PdF₂ (No. 61); DFT (r2SCAN); incompressibility: 34 GPa
CsRb₃Cd₂Pb₂ (No. 6); DFT (r2SCAN); incompressibility: 12 GPa
Y₃InN₂ (No. 194); DFT (r2SCAN); incompressibility: 107 GPa
ordered Ba₀.₅Ca₀.₅Te (No. 12); r2SCAN+rVV10; incompressibility: 36 GPa
Mg₄Rh₂Ag (No. 166); DFT (r2SCAN); incompressibility: 82 GPa
Ca3IrC4 (C2/m); DFT (r2SCAN); incompressibility: 74 GPa
Ca₃Rh₂Si₄ (No. 12); DFT (r2SCAN); incompressibility: 79 GPa
La₂IrAgAl (No. 11); DFT (r2SCAN); incompressibility: 59 GPa
Zr3SnN2 (P63/mmc); DFT (r2SCAN); incompressibility: 178 GPa
Fe₃GaC (No. 166); DFT (r2SCAN); incompressibility: 159 GPa
EuIr₂P₂ (No. 154); DFT (r2SCAN); incompressibility: 150 GPa
CoAlGe (No. 129); DFT (r2SCAN); incompressibility: 133 GPa
SrRh₂InSi (No. 129); DFT (r2SCAN); incompressibility: 115 GPa
BaMgGa (No. 129); DFT (r2SCAN); incompressibility: 27 GPa
FeGa₄Al (No. 140); DFT (r2SCAN); incompressibility: 87 GPa
V₄NiRh₄ (No. 139); DFT (r2SCAN); incompressibility: 218 GPa
C10H14ClNO3 (P21); r2SCAN+rVV10; incompressibility: 13 GPa
Zr₃CBi (No. 63); DFT (r2SCAN); incompressibility: 125 GPa
alpha-CeIr₂Si₂; DFT (r2SCAN); incompressibility: 158 GPa
V₄WMo₄ (No. 139); DFT (r2SCAN); incompressibility: 246 GPa
Pd₂Sc₂O₇ (No. 227); DFT (r2SCAN); incompressibility: 217 GPa
NaSrRhH₆ (No. 216); DFT (r2SCAN); incompressibility: 40 GPa
B20 NiSi (P213); DFT (r2SCAN); incompressibility: 203 GPa [lab value: bulk modulus = 161 GPa (powder, diamond anvil cell XRD at room temperature)]
La₂ScTaO₇ (No. 74); DFT (r2SCAN); incompressibility: 171 GPa
NdNiP (No. 194); DFT (r2SCAN); incompressibility: 122 GPa
Ca₂PdPt₃ (No. 166); DFT (r2SCAN); incompressibility: 137 GPa
C₁₂H₈CaN₂O₆ (No. 14); r2SCAN+rVV10; incompressibility: 26 GPa
SrSnWO₆ (No. 163); DFT (r2SCAN); incompressibility: 97 GPa
HgZnTe2 (Pmn21); r2SCAN+rVV10; incompressibility: 47 GPa
Bi₃TiNbO₉ (No. 4); DFT (r2SCAN); incompressibility: 74 GPa
Y₃FeSe (No. 11); DFT (r2SCAN); incompressibility: 54 GPa
Ba₅Sb₂P (No. 15); r2SCAN+rVV10; incompressibility: 27 GPa